{"compound": "ThZrTiO6", "space_group": "No. 8", "method": "MACE-MPA-0 (machine-learned potential)", "cell volume per atom [Å3/atom]": 14.3}
{"compound": "HfTi7N8O4", "space_group": "Imm2", "method": "GGA-PBEsol", "remark": "doubtful", "electron effective mass [m_0]": 0.26}
{"compound": "C4H8N10S8", "space_group": "No. 2", "method": "r2SCAN+D3(BJ)", "remark": "doubtful", "direction-averaged hole mass m_h (harmonic mean) [m_0]": 2.381}
{"compound": "perovskite MgGeO3", "experiment": "MgGeO3 (C2/c): volume 10.88 Å³/atom (293 K, diffraction)", "method": "GGA-PBEsol", "cell volume per atom [Å3/atom]": 9.3}
{"compound": "Ag3Cu3Al", "space_group": "R3m", "method": "N12", "average DOS within approximately ±0.2 eV of the Fermi level [states/eV per atom]": 0.264}
{"compound": "infinite-layer LaNiO2", "method": "LAK", "average DOS within approximately ±0.2 eV of the Fermi level [states/eV per atom]": 0.117, "spin polarization near the Fermi level [%]": 56.35, "largest atomic spin magnetic moment [μB]": 1.029}
{"compound": "MnReIr8", "space_group": "No. 83", "system": "120° spiral magnetic order", "method": "GGA-PBEsol", "average nearest-neighbor distance [Å]": 2.674}
{"compound": "C6H2F4", "space_group": "No. 14", "method": "PBEsol+D3(BJ)", "calculated minimum direct band gap [eV]": 4.063}